Simulation summary

| Compound | Symmetry | System | measured | Theory | Remark | Result |
|---|---|---|---|---|---|---|
| ScNi6Si6 | P-31m | Cu_{Ni}, 1 of 18 replaced | - | HSE06 | - | average DOS within approximately ±0.4 eV of the Fermi level 0.309 states/eV per atom |
| (11-20) LaZrNi2Ge2 surface | P-3m1 | film thickness 4.2 Å | - | r2SCAN | - | average DOS within approximately ±0.2 eV of the Fermi level 0.917 states/eV per atom |
| HfTi3Ga2 | Pmc2_1 | V_{Ga}[0] (next to 1 Hf and 8 Ti), 24-atom supercell, referenced to the pure elements | - | PET-OMAD-S (machine-learned potential) | - | ΔEf 2.53 eV |
| SrIr2In2 | P4/nmm | - | - | PBEsol | - | E_form -0.19 eV per atom |
| Ca2PtP | - | (010)-cut slab, ca. 9 Å thick, in the ordered crystal's own setting, outermost Ca sites occupied by Ba | - | HISS | - | calculated VBM–CBM gap 0.00 eV |
| (110) Au3Sn2Sb2 surface | C2/m | film thickness 4.0 Å | - | r2SCAN | - | calculated VBM–CBM gap 0.00 eV |
| Ba4SbTe2Br | I4/mmm | (100) surface, 3.4 Å film | - | MACE-MPA-0 (machine-learned potential) | - | surface energy per unit area 0.31 J/m² |
| La3Pt2In3 | P-62m | - | - | HSE06 | doubtful: it includes the strain energy of another functional's geometry | E_form -0.96 eV per atom |
| Rb4OBr2 | I4/mmm | - | volume 36.52 Å³/atom (diffraction) | PBEsol | - | V/N 35.6 Å³ per atom |
| Ba3SrPt3 | R-3 | - | - | PET-OMat-S (machine-learned potential) | - | G_VRH 12.23 GPa; Young's modulus E in the Hill approximation 32.07 GPa; elastic modulus C11 41.19 GPa; elastic modulus C12 14.86 GPa; elastic modulus C13 24.16 GPa; elastic modulus C33 53.21 GPa |
| Mg2Rh2Zn | P4/mbm | neutral Mg-on-Zn antisite, 40-atom cell, from the pure elements | - | PBEsol | - | ΔEf 0.29 eV |
| L12 MgPt3 | - | V_{Pt}[0], supercell of 32 atoms | - | mBEEF | - | average DOS within approximately ±0.4 eV of the Fermi level 0.740 states/eV per atom |
| (10-10) NiWP2 surface | P6_3/mmc | film thickness 8.6 Å | - | r2SCAN | - | work function 5.08 eV |
| Ca4Mg3 | R-3 | Ca_{i}[0], Ca-rich case, periodic cell with 28 atoms | - | MS2 | doubtful: it includes the strain energy of another functional's geometry | ΔEf 1.21 eV |
| L21 TaCo2Al | - | - | a = 5.927 Å (L2_1 (Heusler)) | r2SCAN | - | unit-cell parameter a 5.921 angstrom; mass density 10.43 g/cm^3; ⟨dNN⟩ 2.564 angstrom; shortest nearest-neighbor distance 2.564 angstrom |
| BaSrAl4O8 | Imm2 | V_{O}[0] (site 3 of 3), 28-atom supercell, referenced to the pure elements | - | r2SCAN | - | ΔEf 6.67 eV |